First-principles data

HfPt4Se9Te (No. 156) (+1.6% (0001) biaxial strain) was studied in r²SCAN+D3(BJ) (remark: without LO-TO splitting), where its highest zone-center phonon equals 230 cm-1.
SrAgO2 (strontium silver oxide) (No. 12) (under uniaxial strain of +2.4% in the [001] direction, other dimensions fixed) was studied in DFT-r2SCAN (remark: without LO-TO splitting), where its highest zone-center phonon equals 504 cm-1.
Within DFT-r2SCAN, TiTaSb (titanium tantalum antimonide) (No. 139) (remark: without LO-TO splitting) is found to have a highest zone-center phonon of 246 cm-1.
VWCo2Sb2 (P-4m2) was studied in DFT-r2SCAN (remark: without LO-TO splitting), where its highest zone-center phonon equals 278 cm-1.
Within DFT-r2SCAN, NaAgCdGeSe4 (I-4) (+1% uniaxial strain along [100], other dimensions held) (remark: without LO-TO splitting) is found to have a highest zone-center phonon of 271 cm-1.
AgCl3 (silver chloride) (No. 166) was studied in vdW-DF-cx (remark: doubtful: it relaxed to a cell whose proportions differ from the given one's by over 8%; without LO-TO splitting), where its highest zone-center phonon equals 266 cm-1.
Within DFT-PBEsol, TiTaMo2 (Pmmm) (remark: without LO-TO splitting) is found to have a highest zone-center phonon of 291 cm-1.
Within PET-OMat-S+D3(BJ) (machine-learned potential), W2SnS3Se3 (No. 8) (+1.6% (001) biaxial strain, out-of-plane dimension fixed) (remark: without LO-TO splitting) is found to have a highest zone-center phonon of 350 cm-1.
Pd7In (Fm-3m) was studied in PET-MAD-S 1.6 (machine-learned potential) (remark: without LO-TO splitting), where its highest zone-center phonon equals 215 cm-1.
LuH2I (No. 166) was studied in MACE-MPA-0+D3(BJ) (machine-learned potential) (remark: without LO-TO splitting), where its highest zone-center phonon equals 1180 cm-1.
Within DFT-HSE06, CaPtPb2O6 (calcium platinum lead oxide) (No. 65) (+1.5% strain applied along the [100] axis) (remark: without LO-TO splitting) is found to have a highest zone-center phonon of 651 cm-1.
layered LiCoO2 (+2.4% strain applied along the [1-100] axis) was studied in DFT-PBEsol (remark: without LO-TO splitting), where its highest zone-center phonon equals 578 cm-1. In experiments on unstrained LiCoO2 (rhombohedral layered, R-3m), the highest zone-centre phonon is 595 cm⁻¹ (Raman spectroscopy).
SrNiGe3 (strontium nickel germanide) (No. 107) was studied in DFT-r2SCAN (remark: without LO-TO splitting), where its highest zone-center phonon equals 230 cm-1.
Within DFT-PBEsol, TiGe (titanium germanide) (No. 187) (remark: without LO-TO splitting) is found to have a highest zone-center phonon of 346 cm-1.
VPd5 (Cmmm) was studied in DFT-r2SCAN (remark: without LO-TO splitting), where its highest zone-center phonon equals 221 cm-1.
In3AlN3As (Pm) was studied in DFT-PBEsol (remark: without LO-TO splitting), where its highest zone-center phonon equals 635 cm-1.